Li6CuB4O10 (P1): theory against experiment

Volume. Calculations give 9.26 Å³/atom with r2SCAN and 9.24 Å³/atom with r2SCAN+U. Measurements give 9.40 Å³/atom (153 K, diffraction).